## AuCuFe$_{2}$P$_{2}$ (Cm)
r2SCAN+rVV10 results
density ρ: 9.45 g/cm3
energy relative to the most stable decomposition products: 122 meV/atom
atomisation energy per atom: 4.36 eV/atom

## CaFe$_{2}$O$_{3}$ (Pmmn)
r2SCAN+U results
density ρ: 4.11 g/cm3
energy relative to the most stable decomposition products: 66 meV/atom

## La2CoN2 (I4/mmm)
r2SCAN+rVV10 results
remark: the magnetic order is undecided
largest local moment: 1.50 μ_B
net magnetization: 0.00 T
absolute spin polarisation at the Fermi level: 0.00 %
magnetic energy difference ΔE = E$_{other}$ − E$_{FM}$ (lowest-energy other order): -2 meV per magnetic atom

## O$_{4}$V$_{3}$ (I4$_{1}$/amd)
r2SCAN+U results
maximum altermagnetic splitting ΔE$_{max}$: 0.15 eV
avg. altermagnetic splitting ΔE$_{avg}$: 0.034 eV
altermagnetic (AM) stabilisation energy ΔE = min(E$_{non}$-AM) − min(E$_{AM}$): 0.8 meV per magnetic atom

## La$_{2}$O$_{9}$Tc$_{3}$ (I23)
HSE06 results
calculated min. direct gap: 2.46 eV
density ρ: 6.40 g/cm3
energy relative to the most stable decomposition products: 30 meV/atom

## BaO$_{5}$Ru$_{2}$ (R3m)
r2SCAN results
atomic volume: 12.0 A^3/atom

## MgBe2(CN2)3 (P-3c1), (11-20) surface
r2SCAN results
surface energy γ: 0.77 J/m2

## Cu3Mo2O9 (P-1)
r2SCAN+U results
magnetization M: 0.00 Bohr magnetons per atom

## Ca3Zn2O5 (P21/m)
r2SCAN results
density ρ: 4.15 g/cm3
energy relative to the most stable decomposition products: 85 meV/atom
atomisation energy per atom: 4.84 eV/atom

## Fe$_{9}$O$_{16}$V$_{3}$ (P1)
r2SCAN+U results
remark: the magnetic order is undecided
magnetization M: 0.75 Bohr magnetons per atom

## N$_{3}$Nd$_{2}$Zr$_{3}$ (P4/n)
r2SCAN results
density ρ: 6.85 g/cm3
energy relative to the most stable decomposition products: 90 meV/atom
D(E$_{F}$): 0.61 per eV per atom

## Cs$_{3}$Sc$_{2}$Te$_{6}$Tl (C2/c)
HSE06 results
formation energy: -1.11 eV/atom

## Ba3Ir2O9 (R-3c), (10-14) surface
r2SCAN results
surface energy γ: 0.67 J/m2

## CuO$_{4}$Y$_{2}$ (I4/mmm)
r2SCAN results
formation energy: -2.95 eV/atom

## Cu$_{2}$HfO$_{4}$ (P$\bar{1}$)
r2SCAN results
atomic volume: 10.9 A^3/atom

## Al$_{7}$C (P2/m)
r2SCAN results
atomic volume: 15.3 A^3/atom

## Cu$_{2}$Ni$_{15}$Sr$_{2}$ (R$\bar{3}$m)
r2SCAN results
modulus of elasticity in shear: 71 GPa
elastic modulus: 182 GPa

## La$_{5}$N$_{6}$Ni$_{2}$Sr (P4/mmm)
r2SCAN results
B$_{0}$: 119 GPa

## MoSi2-type Ni$_{2}$Ta
r2SCAN results
atomic volume: 12.9 A^3/atom
measured: volume = 13.11 Å³/atom (diffraction)

## Br$_{6}$GaHo (P$\bar{1}$), non-spin-polarized
r2SCAN+rVV10 results
density ρ: 4.43 g/cm3

## CFe$_{2}$SiY (Cmcm)
r2SCAN results
largest local moment: 1.85 μ_B
net magnetization: 0.00 T
absolute spin polarisation at the Fermi level: 0.00 %
magnetic energy difference ΔE = E$_{other}$ − E$_{FM}$ (lowest-energy other order): -119 meV per magnetic atom

## MnN$_{4}$PrZn$_{3}$ (P2/m)
r2SCAN results
formation energy: -0.46 eV/atom

## CdK$_{4}$P$_{2}$Rb$_{2}$Te (R$\bar{3}$m)
r2SCAN results
atomic volume: 40.6 A^3/atom

## CuNiGa2S4 (Pc), double counting: fixed, bands: pbesol, kelvin: 600
PBEsol+DMFT at 600 K with a fixed double counting results
magnetic-ion contribution to the states at the poorer edge of the DMFT gap (0 if there is no gap or a wide band sets it): 0.00 %

## Sr4CoN3 (C2/m)
r2SCAN results
remark: the magnetic order is undecided
magnetization M: 0.00 Bohr magnetons per atom

## S$_{2}$SrZn (Pnma)
r2SCAN results
density ρ: 3.96 g/cm3
energy relative to the most stable decomposition products: 67 meV/atom
atomisation energy per atom: 3.95 eV/atom

## Bi$_{3}$O$_{11}$Os$_{3}$ (Pn$\bar{3}$)
PBEsol results
B$_{0}$: 175 GPa

## B$_{6}$Mg$_{3}$O$_{14}$Zr (Cm), (021) surface
r2SCAN results
surface energy γ: 1.31 J/m2

## ordered In$_{0.25}$Ga$_{0.75}$Sb (Pmn2$_{1}$)
r2SCAN+rVV10 results
magnetization M: 0.00 Bohr magnetons per atom

## AsInSe$_{3}$ (R$\bar{3}$m)
r2SCAN+rVV10 results
atomic volume: 24.2 A^3/atom

## BI$_{6}$K$_{3}$ (C2/m), (11$\bar{2}$) surface
r2SCAN results
remark: perhaps lowered by a distortion
surface energy γ: 0.07 J/m2

## Ba$_{3}$H$_{4}$ (P6$_{3}$/mcm)
the RPA on the volume (on r2SCAN's orbitals) results
RPA equilibrium volume: 22.66 A^3/atom